Simulation summary

Crystal & Symmetry & System & expt. & Theory & Remark & Result \\
\hline
GeSi4 & I-4m2 & at 0.5 GPa & Si0.8Ge0.2 (alloy, amorphous): optical gap = 1.62 eV (film, hydrogenated (a-Si1-xGex:H), glow discharge) & GW (G₀W₀@r2SCAN) & - & calculated band gap 1.14 eV \\
VSi2 & Fddd & - & VSi2 (P6222): resistivity = 66.5 μΩ cm (293 K) & PBEsol & - & ρ(300 K) 24.0 μΩ cm \\
Ba3NiO4 & I4/mmm & - & - & HSE06 & - & average volume per atom 17.2 Å3/atom \\
LaZrSi3 & P6_3/mmc & constrained to the LaTaSi3 lattice & - & TPSS & - & D(E) averaged from about 0.2 eV below to about 0.2 eV above E_F 0.251 states/eV per atom \\
Mg2CdZn3Te6 & P3m1 & - & - & PBEsol & - & bulk modulus B_0 43 GPa \\
NbPt & Pmma & +0.8% uniaxial strain along [001] & - & r2SCAN+D3(BJ) & - & average volume per atom 16.0 Å3/atom \\
HfTa3Rh4 & Cm & +0.8% equibiaxial strain in (001) & - & optB86b-vdW & - & calculated band gap 0.00 eV \\
Au5Cu & P4/mmm & - & - & HSE06 & - & formation energy per atom -0.04 eV per atom \\
FeP & I41md & - & FeP (Pna21): volume = 11.65 Å³/atom (diffraction) & HSE06 & doubtful & average volume per atom 12.0 Å3/atom \\
Ta2WSnS8 & P3m1 & constrained to the Ta2WSnSe8 lattice & - & vdW-DF-cx & - & D(E) averaged from about 0.4 eV below to about 0.4 eV above E_F 0.387 states/eV per atom \\
Ga4AsSb3 & I-42m & - & - & PBEsol+D3(BJ) & doubtful: it includes the strain energy of another functional's geometry & formation energy per atom -0.10 eV per atom \\
TiIr2Sn & I4/mmm & - & - & PBEsol & - & calculated band gap 0.00 eV \\
B3P2Sb & P3m1 & -1.5% equibiaxial strain in (0001) & - & revTPSS & - & calculated band gap 0.00 eV \\
Ca2Pt3Ag & R-3m & - & - & mBEEF & - & formation energy per atom -0.83 eV per atom \\
SiGeSe4O12 & P-1 & - & - & r²SCAN & - & average volume per atom 13.7 Å3/atom \\
AgMnAlTe3 & Cm & - & - & r2SCAN+rVV10 & not the ground state; doubtful & average electron effective mass 0.52 m₀ \\